First-principles data

Task: estimate the r²SCAN result for VIrCoNi [Pmmm] (remark: doubtful).
Answer: volume 12 Å³/atom

Task: estimate the GGA-PBEsol result for Cs2RhCl4IBr [I4mm].
Answer: volume 30 Å³/atom

Task: estimate the r²SCAN result for fluorite-type americium dioxide.
Answer: volume 13 Å³/atom
As measured, AmO2 (Fm-3m) has a volume of 12.95 Å³/atom (diffraction).

Q: What does MACE-MPA-0 (machine-learned potential) give for NiAl2S4 [C2/m]?
A: The volume is 17 Å³/atom.

Q: What does MACE-MPA-0 (machine-learned potential) give for Ba2Pt4GeSb3 [P-4m2] (+2.4% biaxial strain in the (110) plane)?
A: The volume is 24 Å³/atom.

Q: What does HSEsol give for NpF3 [P63/m]?
A: The volume is 16 Å³/atom.

Task: estimate the SevenNet-l3i5 (machine-learned potential) result for LiTmSe2 [R-3m].
Answer: volume 23 Å³/atom

Q: What does PET-OMat-S (machine-learned potential) give for BaCu3O4 [Cmmm]?
A: The volume is 16 Å³/atom.
Experimentally, it has a volume of 14.97 Å³/atom (diffraction).

Q: What does GGA-PBEsol give for Co2Pd2Pt [I4mm]?
A: The volume is 13 Å³/atom.

Task: estimate the PET-OMat-S (machine-learned potential) result for ordered Hf0.5Ti0.5Cr2 [Pmma] (uniaxial strain ∥ [100]: -4.5%).
Answer: volume 14 Å³/atom

Q: What does r²SCAN give for ErMoN2 [R-3m] (remark: not the ground state; doubtful: the cell isn't fully relaxed)?
A: The volume is 12 Å³/atom.

Q: What does HSE give for Be3CdS4 [P-43m]?
A: The volume is 17 Å³/atom.

Task: estimate the GGA-PBEsol result for Ga2In3N5 [C2/m].
Answer: volume 11 Å³/atom

Task: estimate the HISS result for Mn7Pd9 [I4/mmm].
Answer: volume 15 Å³/atom

Q: What does r²SCAN give for ordered BaCaZnAs0.5P0.5Bi [Cm] (at 4.5 gigapascals)?
A: The volume is 27 Å³/atom.

Q: What does r2SCAN+D3(BJ) give for TiScBr6 [R-3]?
A: The volume is 27 Å³/atom.

Task: estimate the PET-OMAD-S (machine-learned potential) result for LuAg4 [I4/m].
Answer: volume 18 Å³/atom
Experimentally, it has a volume of 18.50 Å³/atom (diffraction).

Q: What does SevenNet-l3i5 (machine-learned potential) give for ordered Au2Zn0.5Cd0.5O4 [F-43m]?
A: The volume is 14 Å³/atom.

Q: What does MACE-MPA-0 (machine-learned potential) give for Sc3Sb2Te [P6_3/mmc] (uniaxial strain ∥ [1-100]: -1%)?
A: The volume is 26 Å³/atom.

Q: What does MACE-MPA-0 (machine-learned potential) give for La2Mn4RhB4 [Fmmm] (remark: doubtful: it relaxed to a cell whose proportions differ from the given one's by over 8%)?
A: The volume is 13 Å³/atom.

Q: What does PET-OMat-S (machine-learned potential) give for Y3Pt4As4 [Immm]?
A: The volume is 20 Å³/atom.

Q: What does HSE06+D3 give for C2H4N2Te2 [P2_1/c]?
A: The volume is 17 Å³/atom.

Task: estimate the r²SCAN result for PtPdNi2SiGe3 [Pm] (uniaxial strain ∥ [001]: -0.8%).
Answer: volume 14 Å³/atom

Q: What does TPSS give for Mg6Si2NF [Fm-3m] (+1.6% (111) biaxial strain)?
A: The volume is 16 Å³/atom.

Task: estimate the MACE-MPA-0 (machine-learned potential) result for ZrTa5C3Ge3 [P3m1].
Answer: volume 17 Å³/atom

Task: estimate the GGA-PBEsol result for CsPbInBr5Cl [P1] (at 3 GPa) (remark: doubtful).
Answer: volume 29 Å³/atom

Task: estimate the r²SCAN result for MoAlO2 [R-3m] (at 12 gigapascals).
Answer: volume 10 Å³/atom

Task: estimate the HSE12 result for La2YBiTe2 [Imm2] (+2.4% uniaxial strain along [001]).
Answer: volume 33 Å³/atom

Task: estimate the r2SCAN+D3(BJ) result for VReS4 [Cm] (at 4 gigapascals).
Answer: volume 16 Å³/atom

Task: estimate the GGA-PBEsol result for InMoN2 [R-3m].
Answer: volume 13 Å³/atom

Q: What does r²SCAN give for SbGa3P2As2 [Cm]?
A: The volume is 23 Å³/atom.

Q: What does vdW-DF3-opt2 give for PdAu5Ag4 [Cmmm]?
A: The volume is 17 Å³/atom.